CsTaSe$_3$ (Pnma) was studied in r²SCAN+rVV10, where its density equals 6.17 g/cc, its decomposition energy ΔE$_d$ (compound minus competing phases) equals 63 meV per atom and its crystal binding energy relative to isolated atoms equals 4.56 eV/atom.
In experiments on BeF2 (phase not stated), the formation enthalpy is -1027 kJ/mol (298 K). Within PBE, BeF$_2$ (I-4) is found to have a heat of formation of -3.21 eV/atom.
Cu$_3$TaTe$_3$S (R3m) was studied in HSE06, where its calculated E$_g$^dir equals 2.48 eV.
Within r²SCAN, LiScCl3 (P-1) is found to have a current spin polarization P (maximized over direction) of 0.0 %, a maximal altermagnetic spin-splitting energy of 0.00 eV, an avg. altermagnetic splitting ΔE$_{avg}$ of 0.000 eV and an altermagnetic (AM) stabilisation energy ΔE = min(E$_{non}$-AM) − min(E$_{AM}$) of -36.6 meV per magnetic atom.
When LiBO2 (P21/c) is measured, the optical gap is 7.56 eV (vacuum-UV transmission cutoff). monoclinic LiBO$_2$ was studied in HSE06, where its calculated E$_g$^dir equals 7.73 eV.
Measurements on Ba2CoO4 (monoclinic, P21/c) find an ordered moment of 2.69 μB (single crystal, for Co, 5 K, single-crystal neutron diffraction). Within r²SCAN, Ba$_2$CoO$_4$ (Cmcm) is found to have a maximum atomic magnetic moment μ$_{max}$ of 2.93 μB, a μ_0M_s of 0.00 T and a min(E$_{non}$-FM) − E$_{FM}$ of -8 meV per magnetic atom.
Within r²SCAN, RbCuCl$_2$F (C2/c) is found to have a maximum atomic magnetic moment μ$_{max}$ of 0.68 μB, a μ_0M_s of 0.00 T and a min(E$_{non}$-FM) − E$_{FM}$ of -1 meV per magnetic atom.
Within r²SCAN, Ti$_2$Rh (I4/mmm) is found to have a heat of formation of -0.67 eV/atom.
PbCdCl$_4$ (I4$_1$/amd) was studied in r²SCAN+rVV10, where its heat of formation equals -1.31 eV/atom.
Within HSE06, Mg$_3$SbAs (P3m1) is found to have a calculated E$_{gap}$ of 1.02 eV.
Measurements on Sb2Te2Se (alloy, R-3m) find a band gap of 0.42 eV (98 K, FTIR). Sb2Te2Se (R-3m) was studied in HSE06, where its calculated E$_g$^dir equals 0.16 eV.
Mg$_2$BN$_2$H (C2/m) was studied in r²SCAN, where its magnetic moment equals 0.00 μB/atom.
Within a learned potential, quasi-harmonic to first order, on a structure that the potential relaxed and DFT didn't, CaCo2B2 (I4/mmm) is found to have an α$_L$ (directional avg., 300 K, ML potential) of 8.8 ppm/°C, a mean linear thermal expansion coefficient from 300 to 1000 K predicted by a machine-learning potential of 10.0 ppm/°C, a mean Grüneisen constant at 300 K using a machine-learned force field of 1.01, a constant-volume temperature derivative of pressure at 300 K from a machine-learned force field of 2.59 MPa/K, an a-axis CTE at 300 K (MLIP) of 6.4 ppm/°C and a linear thermal expansion coefficient along the b axis at 300 K from a machine-learned potential of 6.4 ppm/°C.
Within r²SCAN, TiNbC (P3m1) is found to have a maximum atomic magnetic moment μ$_{max}$ of 0.19 μB, a μ_0M_s of 0.19 T, an absolute value of the spin polarization at E$_F$ of 43 % and a min(E$_{non}$-FM) − E$_{FM}$ of 9 meV per magnetic atom.
Within r²SCAN, Sr4PCl5 (Immm) is found to have a density of 3.04 g/cc, a decomposition energy ΔE$_d$ (compound minus competing phases) of 19 meV per atom and a crystal binding energy relative to isolated atoms of 4.19 eV/atom.
Within HSE06, KTlF$_4$ (P4/mmm) is found to have a calculated E$_{gap}$ of 3.95 eV.